DFT results

With WC, we obtain for orthorhombic FeTe [Cmcm] (remark: not the ground state) a net magnetic moment μ of 0.00 μ_B/atom.
With MACE-MPA-0 (machine-learned potential), we obtain for Ni8Ge3Si [Imm2] an atomic volume of 11.7 A^3/atom.
With DFT-r2SCAN, we obtain for orthorhombic Sn3PbSe8 [Cmmm] (remark: doubtful: it includes the strain energy of another functional's geometry) an E_f of -0.17 eV atom⁻¹.
Calculations on orthorhombic InLiB2C2 [Imm2] with DFT-PBEsol yield an atomic volume of 11.6 A^3/atom.
Calculations on La2I3Br3 [P-6] (-1% biaxial strain in the (11-20) plane) with DFT-PBEsol yield a calculated band gap of 2.55 eV.
Calculations on rhombohedral Fe3CrCo2O8 [R-3m] (-0.75% (0001) biaxial strain) with DFT-PBE yield a (0001) out-of-plane strain of 0.619 %.
With PBEsol+U, we obtain for monoclinic ordered Hf0.25Zr0.25Ti0.5Se2 [Pm] a conduction-band effective mass of 0.44 m0.
With DFT-r2SCAN, we obtain for trigonal HfIn2MgO6 [P-3m1] (+1.5% [11-20] uniaxial strain) (remark: doubtful) a directionally averaged hole effective mass (harmonic mean) of 1.707 m0.
Calculations on trigonal PbSiN2 [P3m1] (+0.5% (0001) biaxial strain) with HSE06@PBE yield a calculated lowest direct bandgap of 1.938 eV.
Calculations on PrBi2O4I [P4/mmm] with DFT-PBEsol yield an atomic volume of 18.5 A^3/atom. Experiment gives it a volume of 18.94 Å³/atom (diffraction).
Calculations on hexagonal Ti2TaC2Si [P-6m2] (-0.8% [11-20] uniaxial strain) with SevenNet-0 (machine-learned potential) yield an elastic strain energy of 0.550 meV atom⁻¹ and an axial stress under uniaxial loading (tensile positive) of -1.781 GPa.
With DFT (LDA), we obtain for Sc2Ge2Te5 [P-3m1] (P-3m1 order with 43% unlike pairs) a calculated band gap of 0.00 eV.
Calculations on tetragonal Ni2La2Mg [P4/mbm] with DFT-PBE yield an E_f of -0.32 eV atom⁻¹.
With SevenNet-l3i5 (machine-learned potential), we obtain for monoclinic PdPtGeSi [Pm] (remark: without LO-TO splitting) a maximum zone-center phonon frequency (no LO-TO splitting) of 351 cm^-1.
Calculations on trigonal AlGa2N3 [P3m1] with DFT-PBEsol (remark: without LO-TO splitting) yield a maximum zone-center phonon frequency (no LO-TO splitting) of 746 cm^-1.
With DFT-r2SCAN, we obtain for Ni a Debye temperature Θ_D from the average sound velocity of 509.7 K. In experiments on it, the Debye temperature is 450 K (low-temperature value).